DFT results

crystal  symmetry  system  experiment  theory  result
Be2Zn2TeSe3  Pm  +1% biaxial strain in the (100) plane  -  optB88-vdW  volume 22 Å³ per atom
monoclinic In2PbBr2I2  C2/m  -  -  r²SCAN  volume 39 Å³ per atom
orthorhombic silicon diselenide (SiSe2)  Ibam  -  -  HISS  computed smallest direct gap 3.057 eV
orthorhombic GaAl4N5 (gallium aluminum nitride)  Imm2  -  -  HSE06  computed band gap 4.4 eV
RuSn  Pm-3m  -  -  PET-OMAD-S (machine-learned potential)  shear modulus (Hill average) 72.74 GPa; Young's modulus (Hill average) 191.6 GPa; elastic constant C11 288.1 GPa; elastic constant C12 117.6 GPa; elastic constant C44 65.44 GPa; Poisson's ratio (Hill average) 0.317
orthorhombic InCuHfSe3 (indium copper hafnium selenide)  Cmcm  -  -  optB88-vdW  formation energy -0.9 eV per atom
β-molybdenum digermanide  I4/mmm  uniaxially strained by -2.4% along [100]  unstrained MoGe2 (Pnma): volume 15.65 Å³/atom (diffraction)  MS-PBEl  volume 15 Å³ per atom
orthorhombic cobalt monoboride (CoB)  Cmcm  -  CoB (Pnma): volume 7.86 Å³/atom (diffraction)  HSE06  volume 7 Å³ per atom
α-Sr2VO4  -  (100) plane strained biaxially by +0.8%  unstrained Sr2VO4 (I4/mmm): volume 13.22 Å³/atom (diffraction)  PBEsol  volume 13 Å³ per atom
rhombohedral Y2Sc2AlN5 (yttrium scandium aluminum nitride)  R3m  uniaxially strained by -1% along [1-100]  -  evGW0@r2SCAN  computed smallest direct gap 1.760 eV
tetragonal Mg3ZnO4 (magnesium zinc oxide)  I4/mmm  -  -  WC  computed band gap 2.5 eV
cubic Zr-Fe-Au compound ZrFe4Au  F-43m  -  -  SCAN+rVV10  magnetic moment 1.5 μB per atom